Simulation summary

CdCl2-type CdBr2 by LDA → computed minimum vertical band gap 3.048 eV [experiment: optical gap 4.96 eV (lowest exciton absorption band)]
monoclinic ZnCo2Mn2O8 in C2 by PBE+U → heat of formation -1.55 eV/atom